orthorhombic CoBr2 (Pna21) | HSE06 | calculated minimum direct band gap: 4.11 eV | mass per unit volume: 3.67 g/cc | formation energy with respect to competing phases: 8 meV atom⁻¹ [lab value: CoBr2 (P-3m1): band gap 3.0 eV (film, 1 layer, scanning tunnelling spectroscopy); CoBr2 (hexagonal, P-3m1): density 4.91 g/cm³ (298 K)]
Li2V(PO4)F2 (P21/m) | r2SCAN+U | mass per unit volume: 2.63 g/cc | formation energy with respect to competing phases: 43 meV atom⁻¹
T′-Nd2CuO4 (I4/mmm) | r2SCAN+U | bulk modulus B: 150 GPa
triclinic AgTiF6 (P-1) | r2SCAN | stabilisation energy of the lowest-energy order found (collinear or non-collinear) with respect to the candidate's own magnetic order: 0.0 meV per magnetic atom | noncollinear stabilization energy with the crystal structure held fixed: 0.0 meV per magnetic atom | E(lowest collinear) − E(noncollinear): 0.0 meV per magnetic atom | energy lowering from the most stable planar or collinear to a non-coplanar spin structure: 0.0 meV per magnetic atom | energy of the FM state above the lowest magnetic order (collinear or noncollinear): 5 meV per magnetic atom | μ₀M (noncollinearity allowed): 0.00 T
NbVO5 (Pnma) | r2SCAN | bulk modulus B: 40 GPa
tetragonal Na3SiB3O8 (P-4) | r2SCAN | bulk modulus B: 129 GPa
Cu5Cr2TiO8 (C2/m) | r2SCAN+U (remark: the magnetic order is undecided) | highest magnetic moment on any atom: 2.37 μB | saturation magnetization: 0.32 T | magnetic energy difference ΔE = E_other − EFM (lowest-energy other order): -40 meV per magnetic atom
tetragonal AlTi3N5 (I-4m2) | r2SCAN | magnetic moment: 0.00 μB per atom
monoclinic Sr5Mn2O9 (C2/m) | r2SCAN+U | mass per unit volume: 5.33 g/cc
CoPtGa2O6 (C2/c) | r2SCAN+U | highest magnetic moment on any atom: 2.58 μB | saturation magnetization: 0.00 T | magnetic energy difference ΔE = E_other − EFM (lowest-energy other order): -2 meV per magnetic atom
rhombohedral Mg4VO5 (R-3m) | r2SCAN+U | calculated VBM–CBM gap: 2.40 eV
tetragonal Nd2Cu2O5 (P42/m) | r2SCAN+U (remark: 4f moments left out) | highest magnetic moment on any atom: 0.60 μB | saturation magnetization: 0.00 T | magnetic energy difference ΔE = E_other − EFM (lowest-energy other order): -24 meV per magnetic atom
monoclinic Sc3WN5 (C2/m) | r2SCAN | magnetic moment: 0.00 μB per atom
monoclinic Bi2Pd4Se7 (C2/m), spin polarisation off | r2SCAN+rVV10 | formation energy per atom: -0.25 eV/atom
orthorhombic CoGeMoSe6 (Pca21) | r2SCAN+rVV10 (remark: the magnetic order is undecided) | highest magnetic moment on any atom: 1.16 μB | saturation magnetization: 0.06 T | absolute value of the spin polarization at EF: 100 % | magnetic energy difference ΔE = E_other − EFM (lowest-energy other order): 0.0 meV per magnetic atom
trigonal Nb5N2 (P312) | r2SCAN | formation energy per atom: -0.87 eV/atom
K4Fe3GaO8 (P21/c) | r2SCAN+U | shear modulus G: 29 GPa | elastic modulus: 74 GPa
orthorhombic MnV11N6H2 (Imm2) | r2SCAN | formation energy per atom: -0.88 eV/atom
monoclinic Pd5Ge (C2/m) | r2SCAN | cell volume per atom: 14.9 Å³/atom
orthorhombic La2ScNiPt2C4 (Pmm2) | r2SCAN | formation energy per atom: -0.53 eV/atom
cubic Nb3Zn (Pm-3n) | r2SCAN | shear modulus G: 54 GPa | elastic modulus: 146 GPa
rhombohedral CrMoF6 (R-3) | r2SCAN+U | calculated VBM–CBM gap: 3.07 eV
orthorhombic VAs2O5 (Cmc21) | r2SCAN+U | transport spin polarization for the optimal current direction: 0.00 % | maximal altermagnetic spin-splitting energy: 0.00 eV | average AM spin splitting: 0.000 eV | energy gain of the most stable altermagnetic configuration over the lowest non-altermagnetic one: -0.5 meV per magnetic atom
monoclinic HfTi2Mn8Zn (Cm), (101) facet | r2SCAN | surface energy σ: 2.04 J/m^2
YFe3Si2 (P6/mmm), (10-11) surface | r2SCAN | workfunction: 4.23 eV
monoclinic FeSeF7 (P21) | r2SCAN+U+rVV10 | mass per unit volume: 3.23 g/cc | formation energy with respect to competing phases: 30 meV atom⁻¹
cubic Sc4CoPd3Bi4 (P-43m), (100) facet | r2SCAN+rVV10 | workfunction: 3.94 eV
trigonal AlGeSe (P-3m1), (0001) facet | r2SCAN+rVV10 | ionisation energy: 4.46 eV
orthorhombic MgNpRuO6 (Pmmn) | r2SCAN | mass per unit volume: 7.23 g/cc | formation energy with respect to competing phases: 12 meV atom⁻¹ | cohesive energy of the solid: 5.68 eV/atom | density of states at the Fermi level: 0.11 per eV per atom
Au2ScRuO6 (Amm2) | r2SCAN | highest magnetic moment on any atom: 1.40 μB | saturation magnetization: 0.00 T | absolute value of the spin polarization at EF: 0.00 % | magnetic energy difference ΔE = E_other − EFM (lowest-energy other order): -48.4 meV per magnetic atom
orthorhombic GeSb2O7 (C2221) | r2SCAN+rVV10 | formation energy per atom: -1.55 eV/atom
rhombohedral MgCo2Be8Si (R3m) | r2SCAN | formation energy per atom: -0.16 eV/atom